{"compound": "hexagonal MnPtGa", "space_group": "No. 194", "method": "DFT (LDA)", "magnetic moment per atom [Bohr magnetons per atom]": 1.14, "lab value": "saturation moment per atom = 1.05 μB (Ni2In type, powder, magnetometry)"}
{"compound": "Sn2SSe3", "space_group": "No. 10", "system": "+3.6% biaxial strain parallel to (001)", "method": "PBE+D3(BJ)", "length of lattice vector a [angstrom]": 6.808, "b lattice parameter [angstrom]": 3.937, "lattice parameter c [angstrom]": 11.39, "mass per unit volume [g cm⁻³]": 5.510, "⟨dNN⟩ [angstrom]": 2.722, "shortest Se nearest-neighbour distance [angstrom]": 2.751}